Calculated properties

Pt3Sc5(0001) slab (P63/mcm) by DFT (r2SCAN) → adsorption energy of whole CH4 in r2SCAN -0.25 eV
zinc iron oxide (R-3) by r²SCAN+U → volume 14 Å³/atom; vs lab value: ZnFe2O4 (Fd-3m): volume = 10.74 Å³/atom (diffraction)
Tl2Zr3N2 (P-3m1) by DFT (r2SCAN) → energy of formation -1.1 eV/atom
Ba3H2Si2O6 (R-3m) by r²SCAN+rVV10 → energy of formation -2.7 eV/atom